First-principles data

GdFe3(BO3)4 (space group R32)
functional: r2SCANh
calculated least direct gap: 3.27 eV

MnPd intermetallic (space group Pm-3m, #221)
functional: HSEsol
volume: 15 Å³/atom
experimental value: volume = 15.63 Å³/atom (diffraction)

VMoO5 (vanadyl molybdate) (space group P4/n, #85)
functional: revPBE+D3
remark: D3 may have made this false
volume: 13 Å³/atom
experimental value: volume = 13.30 Å³/atom (diffraction)

SrFe2As2 (Sr-122) (space group I4/mmm, #139)
functional: r2SCAN+rVV10
remark: the same as without the splitting, since it is a metal in r²SCAN+rVV10
highest phonon at Γ with LO-TO splitting: 262 cm⁻¹

TiFe intermetallic (space group Pm-3m, #221)
functional: HSEsol
lattice constant a: 3.029 Å
experimental value: a = 2.976 Å (superlattice lines not definitely detectable, X-ray diffraction)

TiAl3-type Pt3V
functional: HSEsol
formation energy: -0.6 eV/atom
experimental value: formation enthalpy = -110 kJ/mol, or -0.284 eV/atom (direct synthesis calorimetry at 1473 K)

lithium ytterbium tungsten oxide (LiYbW2O8) (space group P2/c, #13)
functional: HSE06+D3
spin moment of Yb: 0.98 μB

monoclinic lanthanum dititanate
functional: RPBE
lattice constant a: 7.787 Å
lattice constant b: 5.736 Å
lattice constant c: 13.528 Å
cell angle β: 98.22 degrees
experimental value: a = 7.809, b = 5.546, c = 13.014 Å (powder diffraction, on the paper's own axes)

chalcopyrite CuInSe2 (space group I-42d)
functional: AM05
isotropic shear modulus: 23.4 GPa
isotropic Young's modulus: 62.2 GPa
isotropic Poisson's ratio: 0.326
elastic constant C11: 78.2 GPa
elastic constant C12: 50.1 GPa
elastic constant C13: 50.4 GPa
experimental value: shear modulus = 21.81 GPa (polycrystal, 295 K, from pulse-echo speeds of sound), Young's modulus = 68.8 GPa (chalcopyrite, ultrasound), Poisson's ratio = 0.35 (polycrystal, 295 K, from pulse-echo speeds of sound)

pyrite iron(II) disulfide (space group Pa-3, #205)
functional: DFT-LDA
bulk modulus: 197 GPa
experimental value: bulk modulus = 148 GPa (pyrite, 298 K, Drickamer press XRD compression)

Ca4GdO(BO3)3 (gadolinium calcium oxyborate) (space group Cm, #8)
functional: GGA-PBEsol
remark: of the electrons alone, at long wavelengths
birefringence: 0.0340
experimental value: size of the birefringence = 0.033 (single crystal, at 1064 nm)

Na2Te (sodium telluride) (space group Fm-3m, #225), geometry from r2SCAN plus rVV10 nonlocal correlation
functional: G0W0@r2SCAN
calculated least direct gap: 4.01 eV

barium thorium selenide (Ba3ThSe7) (space group Imm2, #44), geometry from r2SCAN plus rVV10 nonlocal correlation
functional: G0W0@r2SCAN
calculated band gap: 2.3 eV

InSb2Se4Br (space group C2/m)
functional: HSEsol
lattice constant a: 20.863 Å
lattice constant b: 3.974 Å
lattice constant c: 12.003 Å
cell angle β: 119.30 degrees
experimental value: a = 20.772, b = 4.002, c = 11.939 Å (293 K, X-ray diffraction, on the paper's own axes)

monoclinic Li2ZrO3 (space group C2/c)
functional: DFT-LDA
calculated least direct gap: 3.90 eV
experimental value: smallest direct gap = 5.5 eV (powder, UV-vis diffuse reflectance)

Na3AlF6 (sodium aluminum fluoride) (space group P21/c, #14)
functional: r2SCAN+D4
lattice constant a: 5.339 Å
lattice constant b: 5.574 Å
lattice constant c: 9.332 Å
cell angle β: 124.55 degrees
experimental value: a = 5.414 Å (monoclinic alpha phase, 295 K, P21/n setting, diffraction, on the paper's own axes)

K3YF6 (space group P21/c)
functional: r2SCAN+rVV10
formation energy: -3.6 eV/atom

B1 cesium hydride
functional: DFT-LDA
volume: 28 Å³/atom
experimental value: volume = 32.40 Å³/atom (diffraction)

AlB2-type chromium diboride
functional: DFT-LDA
formation energy: -0.4 eV/atom
experimental value: formation enthalpy = -30 kcal/mol (298 K)

AlB2-type vanadium diboride
functional: AM05
elastic constant C33: 521 GPa
elastic constant C44: 252 GPa
elastic constant C66: 297 GPa

KSbSe2 (space group P-1, #2), geometry from r2SCAN plus rVV10 nonlocal correlation
functional: HISS
calculated band gap: 2.3 eV

rhombohedral perovskite cesium germanium tribromide
functional: GGA-PBE
volume: 38 Å³/atom

strontium bismuth oxide (Sr2Bi2O5) (space group Pnma, #62)
functional: B3LYP
volume: 20 Å³/atom

hexagonal zinc sulphide
functional: RPBE
volume: 21 Å³/atom
experimental value: volume = 19.81 Å³/atom (diffraction)